Compound	Symmetry	System	measured	Functional	Remark	Result
PdPt<sub>2</sub>Sb<sub>2</sub>	R-3m	substitutional Si on the Sb site (Si<sub>Sb</sub>), 1 out of 14	-	r2SCAN+SOC	doubtful: it includes the strain energy of another functional's geometry	substitution energy -0.3 eV
CsSnBiI<sub>5</sub>Br	Cc	-	-	DFT-PBEsol	-	V/N 43 Å³ per atom
YRhZn<sub>4</sub>	F-43m	neutral vacancy on the Rh sublattice (V<sub>Rh</sub>), 24-atom cell, μ<sub>i</sub> = μ<sub>i</sub>(pure element)	-	DFT-PBEsol	-	formation energy 3.2 eV
Mn4AlFeCo2C8	C2	-	-	DFT-r2SCAN	-	DOS within ~0.4 eV of E<sub>F</sub> 0.447 states/eV per atom; spin polarization ratio near the Fermi energy -4.86 %
titanium(IV) selenide (TiSe<sub>2</sub>)	P6<sub>3</sub>/mmc	2D sheet, 1 layer thick	TiSe2 (normal phase, 3 trilayers, P-3m1): band gap = 0.04 eV (few layers, film, 3 layers, 300 K, ARPES lineshape fitting)	r2SCAN+rVV10	-	theoretical VBM–CBM gap 0.0 eV
(110)-oriented Mn<sub>2</sub>FePtNi<sub>2</sub> surface	P4mm	t<sub>film</sub> = 5.8 Å	-	DFT-r2SCAN	-	mean distance to the closest neighbouring atom 2.475 Å; separation of the film's two opposite outermost atomic planes 4.225 Å; min. internuclear distance 2.306 Å
Sr<sub>2</sub>Pd<sub>3</sub>P<sub>3</sub>	Immm	-	-	optPBE-vdW	-	DOS within ~0.4 eV of E<sub>F</sub> 0.383 states/eV per atom
In<sub>3</sub>GaAl<sub>4</sub>N<sub>8</sub>	P3m1	-	-	SOGGA11-X	-	theoretical largest gap near E<sub>F</sub> 3.273 eV; theoretical gap between the highest occupied and lowest unoccupied levels 3.273 eV
SrAg2Al5	Immm	Cd substituting for Ag, 1 in 8	-	PET-OMat-S (machine-learned potential)	-	substitution energy 0.6 eV
Li<sub>8</sub>TaO<sub>6</sub>	R-3	-	-	vdW-DF3-opt2	-	DOS within ~0.4 eV of E<sub>F</sub> 0.358 states/eV per atom
TiHfTaSe<sub>6</sub>	P3m1	neutral vacancy on the Se sublattice (V<sub>Se</sub>) (site 4 of 6), 36 atoms per supercell	-	r2SCAN+D3(BJ)	-	DOS within ~0.4 eV of E<sub>F</sub> 0.282 states/eV per atom
silver astatide (AgAt)	F-43m	(110) surface plane, t<sub>film</sub> = 14.1 Å	-	optB86b-vdW	doubtful: it includes the strain energy of another functional's geometry	surface energy 0.1 J/m²
AgIn<sub>6</sub>Au<sub>5</sub>Sn<sub>3</sub>	P1	substitutional Ga on the In site (Ga<sub>In</sub>) (site 1 of 6), 1 out of 12	-	HSEsol	-	DOS within ~0.4 eV of E<sub>F</sub> 0.288 states/eV per atom
Mn<sub>2</sub>Co<sub>3</sub>Ge	P-3m1	-	-	DFT-HSE06	-	DOS within ~0.4 eV of E<sub>F</sub> 0.304 states/eV per atom; spin polarization ratio near the Fermi energy -23.75 %; max. atomic spin moment m<sub>s</sub> 3.585 μ_B
MgCoZn<sub>11</sub>	P-1	substitutional In on the Zn site (In<sub>Zn</sub>) (next to 1 Co, 2 Mg and 9 Zn), 1 out of 22	-	r2SCAN+rVV10+SOC	-	DOS within ~0.4 eV of E<sub>F</sub> 0.342 states/eV per atom
Ta<sub>3</sub>MoSi<sub>2</sub>C<sub>6</sub>	P3m1	neutral vacancy on the C sublattice (V<sub>C</sub>) (site 2 of 6), 48 atoms per supercell	-	DFT-r2SCAN	-	DOS within ~0.4 eV of E<sub>F</sub> 0.395 states/eV per atom
(101)-oriented Ba<sub>4</sub>Mg<sub>3</sub> surface	I4/mmm	t<sub>film</sub> = 4.2 Å	-	DFT (LDA)	-	DOS within ~0.2 eV of E<sub>F</sub> 1.132 states/eV per atom
SnPbGe5Se5Te2	Imm2	-	-	DFT-r2SCAN	-	formation energy per atom -0.2 eV per atom
Ti4CrGa3	I4/mmm	V substituting for Ti, 1 in 16	-	DFT-r2SCAN	-	substitution energy 0.8 eV
Ba<sub>8</sub>Zn<sub>3</sub>HgO<sub>12</sub>	P1	-	-	DFT-HSE06	-	formation energy per atom -2.2 eV per atom
Rb2NaVF6	Fm-3m	neutral Na interstitial, 30-atom cell, from the pure elements	-	DFT-r2SCAN	doubtful: it includes the strain energy of another functional's geometry	formation energy -0.1 eV
La<sub>3</sub>IrNi<sub>2</sub>Sn<sub>3</sub>	P31m	-	-	DFT-r2SCAN	-	DOS within ~0.4 eV of E<sub>F</sub> 0.471 states/eV per atom
CuGa<sub>2</sub>PSeS	C222<sub>1</sub>	-	-	DFT-HSE06	-	Debye temperature derived from elastic moduli 354.0 K
delta-FeAl<sub>3</sub>Si<sub>2</sub>	Pbcn	substitutional Zn on the Si site (Zn<sub>Si</sub>), 1 out of 8	-	PET-OMat-S (machine-learned potential)	-	substitution energy 0.5 eV